First-principles data

- MoP (P-6m2), -3% strain applied along the [11-20] axis: r2SCAN atomic volume 14.2 A^3/atom [expt.: unstrained MoP (P-6m2): volume = 14.35 Å³/atom (diffraction)]
- MnCd (Pm-3m): PBE (remark: not the ground state) atomic volume 17.7 A^3/atom
- Be2MnScSi2 (P-3m1), under 4 GPa pressure: SevenNet-0 (machine-learned potential) (remark: doubtful: it relaxed to a cell whose proportions differ from the given one's by over 8%) atomic volume 11.8 A^3/atom
- NaIn3 (Pm-3m): AM05 atomic volume 25.1 A^3/atom
- ordered Mg0.25Hg0.5Zn0.25Se (Pmm2): PBEsol atomic volume 26.5 A^3/atom
- PtAuIn2Ge2 (R-3m): SevenNet-l3i5 (machine-learned potential) atomic volume 22.2 A^3/atom
- Sr2PbHfO6 (Fm-3m): SevenNet-l3i5 (machine-learned potential) atomic volume 14.9 A^3/atom
- 2H-CuAlO2 (P63/mmc), -3% uniaxial strain along [0001]: CHGNet 0.3.0 (machine-learned potential) atomic volume 10.1 A^3/atom [expt.: unstrained CuAlO2 (P63/mmc): volume = 9.99 Å³/atom (diffraction)]
- ScBi (Fm-3m), under 16 GPa pressure: r2SCAN atomic volume 22.8 A^3/atom
- RhCo (P-6m2), +1% isotropic strain within the (11-20) plane: PBE atomic volume 13.1 A^3/atom
- ordered Cd0.5Mg0.25Zn0.25Se (P222_1): PBEsol atomic volume 26.1 A^3/atom
- ZrCo6Ge6 (P6/mmm), +1.6% isotropic strain within the (11-20) plane: WC atomic volume 13.2 A^3/atom [expt.: unstrained ZrCo6Ge6 (P6/mmm): volume = 13.32 Å³/atom (diffraction)]
- MgCuO2 (Pmn21): PBEsol atomic volume 11.5 A^3/atom
- HfSn3O8 (P2/m), +2.4% isotropic strain within the (001) plane: PBEsol atomic volume 12.5 A^3/atom
- D022 VNi3, under 6 GPa pressure: PBEsol atomic volume 10.6 A^3/atom [expt.: VNi3 (I4/mmm) at ambient pressure: volume = 11.31 Å³/atom (diffraction)]
- Ag2LiCl2Br (P3m1), +3% isotropic strain within the (0001) plane: PBEsol atomic volume 20.5 A^3/atom
- ordered ZrS0.5SeTe0.5 (P3m1): rVV10 atomic volume 26.7 A^3/atom
- InP: LDA atomic volume 24.9 A^3/atom [expt.: volume = 25.03 Å³/atom (diffraction)]
- PbSiC2 (P3m1): PET-OMat-S (machine-learned potential) atomic volume 14.4 A^3/atom
- ZnTe (F-43m): PBE atomic volume 29.8 A^3/atom [expt.: volume = 28.08 Å³/atom (diffraction)]
- NaCuSe (P4/nmm): CHGNet 0.3.0 (machine-learned potential) atomic volume 19.2 A^3/atom [expt.: volume = 19.11 Å³/atom (diffraction)]
- ScAlO3 (C2/m), -1.5% isotropic strain within the (001) plane: PET-OMAD-S (machine-learned potential) atomic volume 10.1 A^3/atom [expt.: unstrained ScAlO3 (Pnma): volume = 9.30 Å³/atom (283 K, diffraction)]
- Ge3Si7 (Cm): Tersoff (force field) atomic volume 20.8 A^3/atom
- MnP-type NiSi (Pnma): GFN1-xTB (tight binding) (remark: doubtful: it relaxed to a cell whose proportions differ from the given one's by over 8%) atomic volume 13.9 A^3/atom [expt.: volume = 12.15 Å³/atom (diffraction)]